| Compound | Space group | Case | Theory | Remark | Theoretical band gap Eg [eV] | experiment |
|---|---|---|---|---|---|---|
| SnSi5 | P2_1/m | +2% biaxial strain in the (001) plane | GW (G₀W₀@PBE) | - | 0.77 | - |
| PbH2 | Pnma | - | vdW-DF-C09 | - | 0.65 | - |
| WMo3Se8 | Imm2 | +0.8% biaxial strain in the (010) plane | PBE+D3(BJ) | - | 0.74 | - |
| Hf4S5TeSe2 | Cm | - | SCAN | - | 0.28 | - |
| MgSn3O4 | Cm | - | LDA | - | 1.22 | - |
| PtNi3Si8 | R-3m | - | PBE | - | 0.00 | - |
| Ge3Si7 | R3m | - | HSEsol | - | 0.95 | Si0.70Ge0.30 (alloy, amorphous): optical gap = 1.5 eV (film, hydrogenated (a-Si1-xGex:H)) |
| ZrSiO4 | F-43m | - | RPBE | - | 5.28 | ZrSiO4 (phase not stated): band gap = 6.5 eV |
| TiW2NbS8 | P3m1 | +2% biaxial strain in the (0001) plane | GFN1-xTB (tight binding) | - | 0.00 | - |
| Tl2O (thallium(I) oxide) | - | two-dimensional (2D) nanosheet | WC | - | 0.70 | - |
| cubic dicalcium germanide | - | - | WC | - | 0.54 | - |
| Cu15Al4 | P4/mmm | -3% biaxial strain in the (001) plane, other dimensions held | r2SCAN | - | 0.00 | - |
| HgCr2S4 (mercury chromium sulfide) | Fd-3m | -2% uniaxial strain along [001] | PBEsol | - | 0.00 | unstrained HgCr2S4 (Fd-3m): optical gap = 1.4 eV (optical absorption edge) |
| MgZnBiI | P3m1 | - | r2SCANh | - | 0.36 | - |
| Ta2O5 | Cmmm | +2% uniaxial strain along [010], other dimensions held | PBE0+D3(BJ) | - | 4.37 | unstrained Ta2O5 (phase not stated): band gap = 4.2 eV (300 K) |
| ZrTi3O8 | Pmmm | - | HSE06 | - | 3.25 | - |
| SnSi4Ge5 | I-4 | -1.6% uniaxial strain along [001] | PBEsol | - | 0.29 | - |
| wurtzite silicon carbide | - | - | PBE0@PBE | - | 3.86 | band gap = 3.3 eV (2H, indirect) |
| GeSb2Se4 | - | two-dimensional (2D) nanosheet, -1% uniaxial strain in its plane, at right angles to a shortest lattice vector | HSEsol | doubtful: the step to a band edge, which was taken from another method's bands, may not hold here | 0.29 | - |
| GeC (germanium carbide) | P6_3/mmc | at 0.5 GPa | LDA | doubtful: the gap is so narrow that the bands may be crossed or inverted | 0.09 | - |
| CuAu-ordered Ga2PAs | - | -3% biaxial strain in the (001) plane, other dimensions held | HSE06@PBE | - | 1.58 | unstrained Ga2PAs (alloy, F-43m): band gap = 2.0 eV (300 K) |
| Ca2ZrTiO6 | Amm2 | - | LDA | - | 2.93 | - |
| CdHgS2 | P-4m2 | - | HSE06 | - | 1.16 | - |
| Ruddlesden-Popper Sr2TiO4 | I4/mmm | -0.75% biaxial strain in the (100) plane | B3LYP | - | 3.80 | unstrained Sr2TiO4 (Ruddlesden-Popper n=1 layered perovskite, tetragonal, I4/mmm): band gap = 3.33 eV (powder, UV-Vis diffuse reflectance) |